## Ta3PdAu2Zn6 [Cmmm]
r²SCAN results
theoretical E_gap: 0.0 eV

## KHBr2 [I4/mcm], sheared by +1.5% between the [001] and [100] axes
HSE06 results
electron band mass: 0.35 m_0

## AgAuGa2Se4 [Aem2]
PET-MAD-S 1.6 (machine-learned potential) results
atomic volume: 25 A^3/atom

## Nb2Rh2AlSb [I-42d], keeping the Nb2Rh2InSb lattice
PET-OMAD-S (machine-learned potential) results
elastic stiffness c44: 72.36 GPa
ν (Hill average): 0.262
polycrystalline longitudinal sound velocity: 5.329 km/s
polycrystalline shear wave velocity: 3.027 km/s
Debye temperature from elastic wave velocities: 374.6 K

## Co5Al3 [Cmmm]
PBEsol results
calculated density: 7.043 g/cm³
nearest-neighbor distance averaged over all atoms: 2.416 Å
length of lattice vector a: 5.654 Å
lattice parameter b: 7.918 Å
lattice constant c: 3.956 Å
average distance from the Al site to its first coordination shell: 2.481 Å

## thortveitite (Sc2Si2O7) [C2/m], pressure: 3 GPa
HSE06+BSE results
E_b (lowest direct exciton): 1.154 eV
index of refraction n at a wavelength of 589 nm accounting for electron-hole attraction: 1.906
lab value: Sc2Si2O7 (C2/m) at ambient pressure: refractive index = 1.803 (at 589 nm, greatest principal value)

## Y2CrPt3Si4 [P-4m2]
PBEsol results
lowest Γ-point phonon frequency excluding acoustic modes (imaginary reported as negative): 72.42 cm^-1

## wurtzite-derived beta-CuGaO2, -1.6% [001] uniaxial strain
HSE06 results
theoretical E_g (direct): 1.329 eV
median optical transition energy: 7.081 eV
lab value: unstrained CuGaO2 (Pna21): band gap = 1.47 eV (powder, diffuse reflectance absorption edge)

## Hf2IrAl5 [C2/m]
v2-sregTM results
theoretical E_gap: 0.0 eV

## Co2Al2Pb [P-3m1]
PET-OMat-S (machine-learned potential) results
compression modulus: 120 GPa

## HfPtS3Te [P3m1], +4.5% uniaxial strain along [0001], other dimensions held
rev-vdW-DF2 results
remark: doubtful: the gap is so narrow that the bands may be inverted
electron band mass: 0.62 m_0

## BeMg3S4 [P-43m]
LDA results
atomic volume: 20 A^3/atom

## Sr3Au6Zn3AlGa2 [F222], -1% biaxial strain parallel to (010)
r²SCAN results
longest Zn–neighbour distance in the first coordination sphere: 2.613 Å

## CCl3F3Si [C2/m], pressure: 1.5 GPa
rVV10 results
theoretical E_g (direct): 5.700 eV

## MgScAl6 [P4/mmm], +1% biaxial strain parallel to (001)
r²SCAN results
length of lattice vector a: 5.852 Å
calculated density: 2.751 g/cm³
nearest-neighbor distance averaged over all atoms: 2.900 Å
out-of-plane strain normal to (001): -0.493 %

## ordered PbGe0.75Sn0.25 [Cmm2], +1% biaxial strain parallel to (100)
PBEsol results
remark: doubtful
strain energy E_s: 1.200 meV/atom